Simulation summary

Compound  Space group  Case  Method  Result  expt.
Ba2ScTaO6  No. 25  -  WC  calculated minimum direct band gap 1.519 eV  Ba2ScTaO6 (Fm-3m): band gap = 4.66 eV (powder, diffuse reflectance)
MnCoPd3Pt3  P-4m2  on the lattice of MnCoPd3Ni3  DFT-LDA  net magnetization 0.80 μB/atom  -